Computed values

Crystal & Space group & System & Theory & Remark & Result & expt. \\
\hline
monoclinic BaB₂S₄ & Cc & electrons in the conduction band & HSE06 + spin-orbit coupling & - & thermopower S with 1e+18 carriers/cm³ at 600 K -645 μV/K; thermopower S with 1e+19 carriers/cm³ at 600 K -447 μV/K; thermopower S with 1e+20 carriers/cm³ at 600 K -250 μV/K; thermopower S with 1e+21 carriers/cm³ at 600 K -71 μV/K & - \\
MnScInS3 & Cmcm & - & DFT-HSE06 & - & electronic part of the relative permittivity (ε_el) 7.96; n 2.82; Δn 0.037; optical reflectivity at photon energies below E_g 0.227; electronic polarisability 22.1 Å³ per formula unit & - \\
trigonal Mg₂SeS & P3m1 & - & DFT-r2SCAN & - & specific heat capacity at room temperature 0.565 kJ/(kg K) & - \\
M-YTaO₄ & - & - & DFT-r2SCAN & - & static dielectric constant κ 18.7 & - \\
La5Pd2O12 & C2/m & - & DFT-r2SCAN & - & La phonon band center 134 1/cm; Pd phonon band center 258 1/cm; O phonon band center 378 1/cm & - \\
BaPd(SO4)2 & C2/m & - & DFT-r2SCAN & - & static dielectric constant κ 6.7 & - \\
orthorhombic ErFeO₃ & Pnma & at 600 K & r²SCAN+U & - & lattice component of thermal conductivity (κ_l) 2.7 W/m·K; monoisotopic lattice thermal conductivity 2.7 W/m·K; lattice thermal conductivity κ_L for 100 nm grains 2.2 W/m·K; lattice thermal diffusivity α_L 0.76 mm²/s; isochoric heat capacity per unit volume 3.51 MJ/(m³ K); heat-capacity-weighted anharmonic phonon linewidth as a percentage of frequency 5.7 & - \\
MgGeAs2 & I-42d & electrons & HSE06 + spin-orbit coupling & - & thermopower S with 1e+18 carriers/cm³ at room temperature -216 μV/K; thermopower S with 1e+19 carriers/cm³ at room temperature -78 μV/K; thermopower S with 1e+20 carriers/cm³ at room temperature -99 μV/K; thermopower S with 1e+21 carriers/cm³ at room temperature -57 μV/K & - \\
hexagonal ZnTe & P6₃mc & - & r²SCAN+rVV10 & without LO-TO splitting & highest-frequency Γ mode without LO–TO splitting 206 1/cm & ZnTe (zinc blende, F-43m): highest zone-centre phonon 177 cm⁻¹ (single crystal, 300 K, off-resonance Raman) \\
CuGe2P3 & Cc & at 300 K & DFT-r2SCAN & - & lattice component of thermal conductivity (κ_l) 38 W/m·K; monoisotopic lattice thermal conductivity 41 W/m·K; lattice thermal conductivity κ_L for 100 nm grains 12 W/m·K; lattice thermal diffusivity α_L 20 mm²/s; isochoric heat capacity per unit volume 1.90 MJ/(m³ K); heat-capacity-weighted anharmonic phonon linewidth as a percentage of frequency 0.69 & CuGe2P3 (phase not stated): thermal conductivity 3.76 W/(m K) (300 K) \\
triclinic (O₂)PdF₅ & P1 & - & r²SCAN+rVV10 & has imaginary modes; without LO-TO splitting & highest-frequency Γ mode without LO–TO splitting 1745 1/cm & - \\
rhombohedral Sr₆ScAl(BO₃)₆ & R3̄ & - & DFT-r2SCAN & - & root-mean-square displacement of Sr along one axis at 298 K 0.080 angstrom; root-mean-square displacement of Sc along one axis at 298 K 0.068 angstrom; root-mean-square displacement of Al along one axis at 298 K 0.066 angstrom; root-mean-square displacement of B along one axis at 298 K 0.073 angstrom; root-mean-square displacement of O along one axis at 298 K 0.084 angstrom & - \\
SrScO(AsO4) & C2/c & at 600 K & DFT-r2SCAN & - & grain-interior phonon thermal conductivity parallel to a at 100 nm grain size 1.6 W/m·K; κ_L ∥ b (within one 100 nm grain) 1.5 W/m·K; intragrain lattice thermal conductivity along c for a grain size of 100 nm 1.7 W/m·K & - \\
Nd3CuSiS7 & P63 & at 600 K & DFT-r2SCAN & - & grain-interior phonon thermal conductivity parallel to a at 100 nm grain size 0.95 W/m·K; κ_L ∥ b (within one 100 nm grain) 0.95 W/m·K; intragrain lattice thermal conductivity along c for a grain size of 100 nm 1.3 W/m·K & - \\
triclinic La₄MgMo₂O₁₂ & P1̄ & - & r²SCAN+U & without LO-TO splitting & highest-frequency Γ mode without LO–TO splitting 740 1/cm & - \\
stannite Cu₂ZnGeS₄ & - & - & HSE06 + spin-orbit coupling & - & thermopower of the undoped material at 900 K assuming DOS-proportional scattering -881 μV/K & - \\